DFT results

Formula; Symmetry; Case; Theory; Remark; Highest phonon wavenumber at q = 0 (without LO–TO splitting) [cm^-1]; measured
Cd3Hg2Se5; R3m; on the lattice of Cd3Hg2S5; PBEsol; without LO-TO splitting; 229; -
tetragonal barium peroxide; I4/mmm, #139; -; PBEsol; without LO-TO splitting; 919; highest zone-centre phonon = 843 cm⁻¹ (powder, Raman)
Ag2Ni2Zn; I4/mmm, #139; -; PET-OMat-S (machine-learned potential); without LO-TO splitting; 234; -
AlCaGa2Zn; I-4m2, #119; (001) biaxial strain, ε = -1.5%; PET-OMAD-S (machine-learned potential); without LO-TO splitting; 271; -